Simulation summary

Ba2TlO3Br (space group P4/nmm) / r2SCAN / V/N 21.2 A^3/atom
rhombohedral cadmium metastannate, -0.75% uniaxial strain along [11-20] / MACE-MPA-0 (machine-learned potential) / V/N 13.5 A^3/atom
Zn2Pt2IrNiTa2 (space group C222, orthorhombic) / r2SCAN / V/N 14.6 A^3/atom
φ-In2Ag / HSE06 / V/N 22.7 A^3/atom [experiment: volume 22.17 Å³/atom (diffraction)]
Mo2TiSi2C5 (space group R3m, rhombohedral), +2% biaxial strain in the (0001) plane / PET-OMAD-S (machine-learned potential) / V/N 12.0 A^3/atom
Al3InP4 (space group Amm2, orthorhombic), at 1.5 GPa / PBEsol / V/N 21.2 A^3/atom
wurtzite MgTe (space group P63mc), at 4 GPa / HSE06 / V/N 30.9 A^3/atom [experiment: MgTe (P63mc) at ambient pressure: volume 32.42 Å³/atom (diffraction)]
RbCsH2Se2 (space group P1, triclinic) / AM05 / V/N 32.6 A^3/atom
lithium niobate-type magnesium metatitanate / PBEsol / V/N 10.2 A^3/atom [experiment: MgTiO3 (R-3): volume 10.26 Å³/atom (diffraction)]
CaMgPH (space group R-3m), +2% biaxial strain in the (11-20) plane / MACE-MPA-0 (machine-learned potential) / V/N 19.2 A^3/atom
HfLiNO (space group Pmmn, orthorhombic) / SevenNet-l3i5+D3(BJ) (machine-learned potential) / V/N 10.5 A^3/atom
LaGa4 (space group I4/mmm) / HSE06 / V/N 20.6 A^3/atom
AuNb7 (space group P4/mmm, tetragonal), at 8 GPa / r2SCAN / V/N 17.2 A^3/atom
AuRhTi4 (space group P4/mmm, tetragonal) / r2SCAN / V/N 16.1 A^3/atom
Ti2Ag2Cu2InAl (space group P-4m2) / HSE06 / V/N 15.9 A^3/atom
PtMgO3 (space group Cmcm, orthorhombic) / LDA / V/N 9.8 A^3/atom
Al3PtLa2 (space group R-3m, rhombohedral), at 2 GPa / r2SCAN-L / V/N 20.7 A^3/atom
InGa3N4 (space group I-42m) / PET-OMAD-S (machine-learned potential) / V/N 12.3 A^3/atom
RbTaSI3Cl (space group P1) / r2SCAN / V/N 38.1 A^3/atom
MgSi (space group Pnma, orthorhombic) / PET-MAD-S 1.6 (machine-learned potential) / V/N 18.8 A^3/atom
Sn5Si3 (space group Cm) / GFN1-xTB (tight binding) / V/N 28.9 A^3/atom
GaTi2Sb3 (space group P-4m2, tetragonal) / OFR2 / V/N 19.9 A^3/atom
TiSrP2O8 (space group C2/m, monoclinic) / PET-OMat-S (machine-learned potential) / V/N 13.5 A^3/atom [experiment: TiSrP2O8 (C2/c): volume 12.90 Å³/atom (293 K, diffraction)]
Hf2W3VC6 (space group P3m1) / r2SCAN / V/N 10.8 A^3/atom